Within DFT-r2SCAN, Tl3F5 (Pnma) is found to have a magnetization M of 0.00 Bohr magnetons per atom. Within r2SCAN+rVV10, KBiO2 (C2/c) is found to have a ρ of 6.31 g/cm³, an E_hull (compound itself excluded from the hull) of -46 meV per atom and an energy of cohesion of 3.84 eV/atom. Within DFT-r2SCAN, Cd₅SeTe₄ (P3m1) is found to have a high-frequency dielectric constant ε_∞ (r2SCAN) of 7.20. Within HSE06+D3, InGa₃Sb₄ (indium gallium antimonide) (P-43m) is found to have an E_form of -0.15 eV/atom. Cu₂ZnO₄ (copper zinc oxide) (I4₁/amd) was studied in DFT-r2SCAN, where its magnetization M equals 0.00 Bohr magnetons per atom. Within DFT-r2SCAN, the Ta-Ga compound Ta₃Ga (Cmcm) is found to have a ρ of 14.60 g/cm³, an E_hull (compound itself excluded from the hull) of 128 meV per atom, an energy of cohesion of 6.78 eV/atom and a N(E_F) of 0.58 per eV per atom. When Ge (diamond type, Fd-3m) is measured, the cohesive energy is 3.88 eV per atom (Born-Haber cycle). When Ge (diamond, Fd-3m) is measured, the density is 5.32 g/cm³ (298 K). Within DFT-r2SCAN, diamond-cubic Ge (Fd-3m) (no spin) is found to have a ρ of 5.28 g/cm³ and an energy of cohesion of 3.88 eV/atom. Within r2SCAN+rVV10, CsBiCl₄ (cesium bismuth chloride) (Cmc2₁) is found to have a bulk modulus B_0 of 15 GPa. NbO₂F (niobium dioxyfluoride) (Cc) was studied in r2SCAN+rVV10, where its volume equals 13.8 Å3/atom. BaMn₃O₆ (barium manganese oxide) (P2₁/c) was studied in DFT-r2SCAN, where its E_form equals -2.33 eV/atom. Within HSE06+D3, Bi2SeS2 (Pnma) is found to have a volume of 24.6 Å3/atom. The point defect Mgᵢ in beta-silicon nitride (P6₃/m) was studied in the study of a defect (r2SCAN, against HSE06's band edges), where its defect formation energy (DFE) with E_F at the center of the band gap, under defect-favoring growth conditions equals 3.12 eV and its formation energy of the interstitial with the Fermi level at midgap, referenced to the pure element equals 2.14 eV. Within the study of a defect (r2SCAN, against HSE06's band edges), Pd on Si's site in Mg2Si2As3P (C2) is found to have a defect formation energy (DFE) with E_F at the center of the band gap, under defect-favoring growth conditions of 2.58 eV and a formation energy of the defect on its preferred site (Fermi level at midgap, most favourable chemical potentials) of 2.58 eV. As₄BeCdGe₂ (I-4) was studied in the study of doping limits (r2SCAN, against HSE06's band edges), where its n-type doping limit below the CBM equals 0.05 eV and its p-type dopability limit above the valence band edge equals -0.03 eV. Within DFT-HSE06, Bi₃GaO₆ (bismuth gallium oxide) (Cmc2₁) is found to have an E_form of -1.27 eV/atom. Experimentally, Ag2SeO4 (Fddd) has a volume of 14.60 Å³/atom (diffraction). Within r2SCAN+rVV10, Ag₂SeO₄ (silver selenate) (Fddd) is found to have a volume of 13.9 Å3/atom. The (001) surface of Zr4Cu3 (I4/mmm) was studied in DFT-r2SCAN (remark: on (001), next to Cu and Zr), where its DFT-r2SCAN reaction barrier for H₂O dissociation from the adsorbed molecular precursor equals 0.85 eV, its r2SCAN H₂O(g) dissociative chemisorption barrier equals 0.44 eV, its r2SCAN dissociative adsorption energy of H₂O (adjacent fragments) equals -1.25 eV and its r2SCAN saddle-point energy for H₂O dissociation equals 0.439 eV. The point defect V_{S}⁰ in RbHf₄S₈ (rubidium hafnium sulfide) (R-3m) (S-rich) was studied in r2SCAN+rVV10, where its ΔE_f equals 4.45 eV. Within HSE06 with spin-orbit coupling, Ag₂CuSbSe₄ (I-4) is found to have an E_inv (HSE06, negative for inverted bands) of 0.22 eV. Within DFT-r2SCAN, the Tb-Th-Ni compound TbThNi₂ (Amm2) is found to have a bulk modulus B_0 of 87 GPa. the Ba-Ca-Zn compound Ba₂Ca₂Zn (I4/mmm) was studied in r2SCAN+rVV10, where its shear modulus equals 11 GPa and its modulus of elasticity equals 26 GPa. Ti₂ZnN (titanium zinc nitride) (Cmcm) (compare: mixture) was studied in DFT (LDA), where its V_0 (LDA) equals 11.96 Å3/atom and its formation energy in the local density approximation equals -1.300 eV/atom. Within DFT-r2SCAN, the (11-22) surface of Nb2PdAl3 (P63/mmc) is found to have a surface formation energy of 2.32 J/m2. The (010) surface of Y-Ni-Ga compound Y₂Ni₄Ga₃ (Cmce) (spin polarization neglected) was studied in DFT-r2SCAN, where its surface formation energy equals 1.55 J/m2. Within r2SCAN+rVV10, the AsIn₂P (211) surface (I-42d) is found to have a surface formation energy of 0.89 J/m2. TlTaS3 (Pnma) was studied in r2SCAN+rVV10, where its magnetization M equals 0.00 Bohr magnetons per atom. The (110) surface of Sc-Co-Ru compound Sc₄Co₃Ru (P4/mmm) was studied in DFT-r2SCAN, where its surface formation energy equals 1.99 J/m2. Within DFT-r2SCAN, MnFe₄Si₃ (manganese iron silicide) (Cmcm) is found to have a bulk modulus B_0 of 177 GPa. When CaTe (Fm-3m) is measured, the optical gap is 4.1 eV and the density is 4.33 g/cm³ (B1). Within DFT-HSE06, rocksalt calcium telluride is found to have a calculated minimum direct band gap of 3.54 eV, a calculated band-gap energy (incl. SOC) of 2.03 eV, a ρ of 4.28 g/cm³ and an E_hull (compound itself excluded from the hull) of -953 meV per atom. LiSc₃Se₄ (lithium scandium selenide) (I4/mmm) was studied in r2SCAN+rVV10, where its magnetization M equals 0.00 Bohr magnetons per atom. NiOsSb₄ (nickel osmium antimonide) (P2₁) was studied in DFT-r2SCAN, where its E_form equals -0.10 eV/atom. The (3-2-12) surface of HfTi6N7 (R-3) was studied in DFT-r2SCAN, where its adsorption energy E_ads of Cl at the r2SCAN level equals -2.461 eV.